Simulation summary

LDA run on V3W5 (space group P4/mmm) finished: N(E) within ~0.2 eV of E_F = 0.531 states/eV per atom
GGA-PBEsol run on W, +0.75% strain applied along the [110] axis finished: N(E) within ~0.2 eV of E_F = 0.466 states/eV per atom, Fermi-surface average of v_F = 8.173 10⁵ m/s, isotropically averaged Drude plasma energy = 7.733 eV, orientation-averaged ρλ product = 8.056 10⁻¹⁶ Ω m², energy relative to the unstrained structure = 1.033 meV atom⁻¹, uniaxial tensile stress (negative in compression) = 2.820 GPa [measured: W (Im-3m): product of resistivity and mean free path 10.1 10⁻¹⁶ Ω m² (film, by Fuchs' model, Fuchs-Sondheimer fit of resistivity against thickness); unstrained W (Im-3m): plasma energy 6.4 eV]
r2SCAN+rVV10 run on D019 Co3W (space group P63/mmc, #194) finished: N(E) within ~0.2 eV of E_F = 0.605 states/eV per atom, spin polarisation near the Fermi level = 18.88 %, highest spin magnetic moment among all atomic sites = 0.698 Bohr magnetons
GGA-PBEsol run on La2InGa3Al4 (space group Amm2), +1.6% uniaxial strain along [001], other dimensions held finished: N(E) within ~0.2 eV of E_F = 0.500 states/eV per atom, energy relative to the unstrained structure = 1.787 meV atom⁻¹, uniaxial tensile stress (negative in compression) = 1.551 GPa
WC run on MoN2Zn (space group P63mc, #186), +3% (10-10) biaxial strain finished: N(E) within ~0.2 eV of E_F = 0.054 states/eV per atom
r2SCAN+SOC run on ordered Sn2.5Ge1.5C (space group R3m, #160), pressure: 4 GPa finished: N(E) within ~0.2 eV of E_F = 0.127 states/eV per atom
MS-B86bl run on IrMnRhSn (space group Pmmm, #47), at the lattice parameters of MnCoIrSn (remark: doubtful: it relaxed to a cell whose proportions differ from the given one's by over 8%) finished: N(E) within ~0.2 eV of E_F = 0.373 states/eV per atom, Fermi-surface average of v_F = 3.795 10⁵ m/s, spin polarisation near the Fermi level = 28.20 %, highest spin magnetic moment among all atomic sites = 3.883 Bohr magnetons
HSE run on FeTa5 (space group P4/mmm, #123), -1.2% (100) biaxial strain finished: N(E) within ~0.2 eV of E_F = 0.759 states/eV per atom, spin polarisation near the Fermi level = 10.15 %, highest spin magnetic moment among all atomic sites = 2.498 Bohr magnetons, energy relative to the unstrained structure = 4.028 meV atom⁻¹, direction-averaged in-plane stress σ_ip (positive for tension) = -3.367 GPa
LDA run on In2B2AsSb3 (space group P-4m2) finished: N(E) within ~0.2 eV of E_F = 0.114 states/eV per atom
LAK run on Mo3V (space group Immm, #71) finished: N(E) within ~0.2 eV of E_F = 0.473 states/eV per atom, Fermi-surface average of v_F = 6.673 10⁵ m/s
LDA run on MoSe2TaTe2 (space group P3m1, #156) finished: N(E) within ~0.2 eV of E_F = 0.503 states/eV per atom
HSE run on AlGeLa (space group I41md, #109) finished: N(E) within ~0.2 eV of E_F = 0.117 states/eV per atom
GGA-PBEsol run on In2NbRh3 (space group P4/mmm, #123) finished: N(E) within ~0.2 eV of E_F = 0.543 states/eV per atom, shear modulus (VRH average) = 76.60 GPa, isotropic Young's modulus in the Voigt–Reuss–Hill (VRH) scheme = 202.7 GPa, elastic tensor component C11 = 287.4 GPa, elastic tensor component C12 = 123.7 GPa, elastic tensor component C13 = 160.3 GPa
optB88-vdW run on NbRuTaW (space group P4mm, #99) finished: N(E) within ~0.2 eV of E_F = 0.492 states/eV per atom, Fermi-surface average of v_F = 3.546 10⁵ m/s
HSE12 run on BaCa2LiSr (space group P4/mmm, #123), at the lattice parameters of BaSrCa2Cu finished: N(E) within ~0.2 eV of E_F = 0.958 states/eV per atom
LDA run on WMoRu2 (space group P4/mmm) finished: N(E) within ~0.2 eV of E_F = 0.995 states/eV per atom, Fermi-surface average of v_F = 5.376 10⁵ m/s
GGA-PBEsol run on AsBi3In4 (space group P-43m, #215), at the lattice parameters of Ga4AsBi3 finished: N(E) within ~0.2 eV of E_F = 0.036 states/eV per atom
r²SCAN run on B2CNiRhY (space group I-4m2, #119) finished: N(E) within ~0.2 eV of E_F = 0.195 states/eV per atom, isotropically averaged Drude plasma energy = 3.706 eV, in-plane Drude plasma frequency = 3.549 eV, unscreened plasma frequency along c = 4.002 eV, orientation-averaged ρλ product = 21.51 10⁻¹⁶ Ω m², product of resistivity and electron mean free path in the ab plane = 23.02 10⁻¹⁶ Ω m²
LDA run on Cu2Pt3 (space group R-3m, #166), pressure: 8 GPa finished: N(E) within ~0.2 eV of E_F = 0.817 states/eV per atom
rSCAN run on TaTi3Mo4 (space group Pmmm) finished: N(E) within ~0.2 eV of E_F = 1.467 states/eV per atom
GGA-PBEsol run on Au2In (space group Cmcm, #63), at the lattice parameters of Li2In finished: N(E) within ~0.2 eV of E_F = 0.261 states/eV per atom, isotropically averaged Drude plasma energy = 7.800 eV, orientation-averaged ρλ product = 10.28 10⁻¹⁶ Ω m²
LDA run on AuMg3Pt2 (space group P4/mmm, #123) finished: N(E) within ~0.2 eV of E_F = 0.248 states/eV per atom
SCAN run on RuTa2 (space group P-3m1, #164) finished: N(E) within ~0.2 eV of E_F = 0.345 states/eV per atom
HSE run on IrPt4 (space group I4/m, #87), +2% strain applied along the [110] axis finished: N(E) within ~0.2 eV of E_F = 0.962 states/eV per atom, energy relative to the unstrained structure = 1.971 meV atom⁻¹, uniaxial tensile stress (negative in compression) = 1.655 GPa
HISS run on Zr2GaSb3 (space group P-4m2) finished: N(E) within ~0.2 eV of E_F = 0.264 states/eV per atom
WC run on AlMoNi2 (space group P4/mmm, #123), +4.5% shear, axes [110] and [001] finished: N(E) within ~0.2 eV of E_F = 0.779 states/eV per atom, Fermi-surface average of v_F = 3.780 10⁵ m/s
HSE run on Y2PdGe (space group Amm2) finished: N(E) within ~0.2 eV of E_F = 0.352 states/eV per atom, Fermi-surface average of v_F = 4.331 10⁵ m/s
PBEsol+SOC run on Gd2GeNi2Si5 (space group Amm2, #38) finished: N(E) within ~0.2 eV of E_F = 0.343 states/eV per atom, highest spin magnetic moment among all atomic sites = 6.674 Bohr magnetons, maximum on-site orbital magnetic moment (absolute value) = 0.116 Bohr magnetons
HLE17 run on Cu2Sb2Sn (space group R-3m, #166) finished: N(E) within ~0.2 eV of E_F = 0.511 states/eV per atom
LDA run on BaGaGeSr (space group Amm2, #38) finished: N(E) within ~0.2 eV of E_F = 0.627 states/eV per atom, Fermi-surface average of v_F = 2.503 10⁵ m/s
r2SCAN+SOC run on SnTa2 (space group I4/mmm, #139) finished: N(E) within ~0.2 eV of E_F = 0.390 states/eV per atom, Fermi-surface average of v_F = 5.101 10⁵ m/s
HSE run on AgMgY2 (space group P4mm, #99) finished: N(E) within ~0.2 eV of E_F = 1.093 states/eV per atom, Fermi-surface average of v_F = 3.054 10⁵ m/s